Simulation summary

Sn2GeSiO8 (Imm2) | GGA-PBEsol | a 6.437 Å | b lattice parameter 6.470 Å | unit-cell parameter c 5.999 Å | mass density 6.196 g/cm³ | mean nearest-neighbour distance 1.861 Å
Heusler GaMnCo₂ (Fm3̄m), [110] axis strained uniaxially by +1.6% | GGA-PBEsol (remark: without LO-TO splitting) | highest optical phonon frequency at Γ 274 cm-1; vs observed: GaMnCo2 (Fm-3m): highest zone-centre phonon = 260 cm⁻¹ (film, room-temperature infrared reflectance and transmittance)